Calculated properties

DFT (PBE) run on α-quartz-type GaAsO4 finished: volume = 14.6 Å3/atom [expt.: volume = 13.61 Å³/atom (173 K, diffraction)]
r²SCANh run on GdB6 (Pm-3m) finished: volume = 9.8 Å3/atom [expt.: volume = 9.93 Å³/atom (diffraction)]
vdW-DF3-opt2 run on 1:2 ordered perovskite Ba3MgTa2O9 finished: volume = 13.7 Å3/atom [expt.: volume = 13.65 Å³/atom (diffraction)]
PBE0 run on tetragonal BiOI finished: volume = 26.7 Å3/atom [expt.: volume = 24.34 Å³/atom (295 K, diffraction)]
AM05 run on zinc-blende InAs (F-43m) finished: volume = 28.4 Å3/atom [expt.: volume = 27.79 Å³/atom (diffraction)]
optB86b-vdW run on Au2HfAl (Fm-3m, No. 225) finished: volume = 17.8 Å3/atom
DFT (PBE) run on YbB6 (Pm-3m, No. 221) finished: volume = 10.0 Å3/atom
optB86b-vdW run on delta-Er2S3 (P21/m, No. 11) finished: volume = 22.8 Å3/atom [expt.: volume = 22.95 Å³/atom (diffraction)]
B3LYP run on rock-salt ThC finished: volume = 19.9 Å3/atom
LAK run on NiSO4 (Cmcm, No. 63) finished: volume = 10.9 Å3/atom [expt.: volume = 10.68 Å³/atom (diffraction)]
DFT (PBEsol) run on hexagonal TaSi2 finished: volume = 14.3 Å3/atom [expt.: volume = 14.47 Å³/atom (diffraction)]
r2SCAN meta-GGA run on Cu2CoSnS4 (I-42m, No. 121) finished: volume = 19.4 Å3/atom [expt.: volume = 19.63 Å³/atom (diffraction)]